Simulation summary

ordered In0.5Al0.5N [P-6m2], at 16 GPa
functional: GW (G0W0 from PBE)
computed energy band gap: 2.0 eV
measured: In0.5Al0.5N (alloy, wurtzite, P63mc): optical gap = 2.56 eV (film, sputtered on sapphire, degenerate n-type 10^20-10^21 cm-3, Burstein-Moss shifted)

AlBNP [Cm]
functional: DFT (PBEsol)
computed energy band gap: 0.0 eV

NbWS3Te [P3m1], on the lattice of NbVS3Te
functional: PBE+D3(BJ)
computed energy band gap: 0.0 eV

cinnabar-type mercuric telluride, +2.25% biaxial strain in the (0001) plane
functional: DFT (PBEsol)
computed energy band gap: 0.3 eV
measured: unstrained HgTe (phase not stated): band gap = 0.0 eV (zero-gap material)

beta-Si3N4 [P63/m], +0.5% biaxial strain in the (0001) plane
functional: PBEsol+D3(BJ)
computed energy band gap: 4.1 eV
measured: unstrained Si3N4 (amorphous): band gap = 5.0 eV (298 K)

BeSO4 [I-4]
functional: GW (G0W0 from PBE)
computed energy band gap: 10.3 eV

In3P2N [Cmc2_1]
functional: HSE06@PBE
computed energy band gap: 1.0 eV

alpha-tin(II) sulfide, +1.5% biaxial strain in the (100) plane
functional: DFT-LDA
remark: doubtful
computed energy band gap: 0.9 eV
measured: unstrained SnS (alpha-SnS, orthorhombic Pnma): band gap = 1.05 eV

ScBi2FeO6 [R3]
functional: HSE06 hybrid DFT
remark: not the ground state
computed energy band gap: 3.5 eV

ordered Ta0.25Nb0.75N [C2], +2.25% shear strain between [100] and [001]
functional: DFT (PBEsol)
remark: doubtful: the k-points may have missed a band edge, or a crossing of bands
computed energy band gap: 0.4 eV

zincblende zinc(II) sulfide
functional: r2SCAN meta-GGA
computed energy band gap: 2.6 eV
measured: band gap = 3.54 eV (zincblende, 300 K, direct)

ordered Ti1.5Zr0.5NbN3 [P3m1], at 12 GPa
functional: DFT (PBE)
computed energy band gap: 0.0 eV

CdZnSSe [R3m]
functional: GLLB-SC
computed energy band gap: 2.3 eV
measured: Cd0.5Zn0.5S0.5Se0.5 (wurtzite, P63mc): band gap = 2.43 eV (film, 300 K, optical transmission)

ordered WS1.5Se0.5 [P3m1]
functional: PBE0@PBE
computed energy band gap: 1.9 eV

ordered BeI1.25Br0.75 [P1]
functional: GLLB-SC
computed energy band gap: 6.8 eV

Li4AuCuSb2 [R3m], +2% biaxial strain in the (0001) plane
functional: optB88-vdW
computed energy band gap: 0.0 eV

ordered Hf0.5Zr0.5O2 [Pc]
functional: GW (G0W0 from PBE)
computed energy band gap: 5.3 eV

InBiS2 [P3m1], at 4.5 GPa
functional: DFT-LDA
computed energy band gap: 0.0 eV

Ti3Nb2N5 [Immm], -1% biaxial strain in the (001) plane
functional: DFT (PBEsol)
computed energy band gap: 0.0 eV

TiTa3Co8 [P3m1]
functional: DFT (PBEsol)
computed energy band gap: 0.0 eV

AgCo2Ni [P4mm]
functional: revTPSS
computed energy band gap: 0.0 eV

Hg2Sb2Te5 [P3m1], P3m1 order with 29% unlike pairs
functional: PBE+D3(BJ)
computed energy band gap: 0.0 eV

Hg2Nb2O7 [Fd-3m], +0.5% biaxial strain in the (001) plane
functional: HSE06+D3(BJ)-ATM
computed energy band gap: 2.1 eV
measured: unstrained Hg2Nb2O7 (Fd-3m): band gap = 1.8 eV

MoNb5CN5 [P3m1], at 8 GPa
functional: DFT (PBE)
computed energy band gap: 0.0 eV

In3GaSe3S [P3m1]
functional: DFT-LDA
computed energy band gap: 0.4 eV

strontium tin oxide [Imma]
functional: HSE06@PBE
computed energy band gap: 3.0 eV
measured: SrSnO3 (Pnma): optical gap = 3.88 eV (298 K, direct allowed, undoped sample, UV-visible absorption)

monoclinic Ba2BiTaO6, +1% biaxial strain in the (001) plane, other dimensions held
functional: DFT (PBEsol)
computed energy band gap: 2.5 eV
measured: Ba2BiTaO6 (R-3): band gap = 3.2 eV (film, 40 nm, optical absorption)

BaCaHf2O6 [Pmm2]
functional: r2SCAN meta-GGA
computed energy band gap: 4.4 eV

ordered CsCaCl1.5Br1.5 [Pmm2]
functional: DFT (PBEsol)
computed energy band gap: 4.6 eV

ordered W0.5Mo0.5S0.5Se1.5 [P3m1]
functional: HSE06 hybrid DFT
computed energy band gap: 1.3 eV

ordered InSe0.5S0.5 [P-6m2], +2% biaxial strain in the (0001) plane
functional: HSE06 hybrid DFT
computed energy band gap: 1.0 eV

Ti6AlSiC4 [P-6m2], +1% uniaxial strain along [1-100]
functional: DFT (PBE)
computed energy band gap: 0.0 eV